Task: estimate the PET-OMat-S (machine-learned potential) result for TaNbCN in P6_3mc, No. 186 (-0.8% biaxial strain in the (0001) plane).
Answer: volume 11.3 Å³ per atom

As measured, HfO2 (P21/c) has a volume of 11.53 Å³/atom (diffraction).
Task: estimate the PBEsol result for HfO2 in Pca21.
Answer: volume 11.0 Å³ per atom

Q: What does PET-OMat-S (machine-learned potential) give for SnWO5 in Pm?
A: The volume is 14.2 Å³ per atom.

Task: estimate the PBEsol result for Nb4VCr2N7 in C2/m (remark: doubtful).
Answer: volume 9.7 Å³ per atom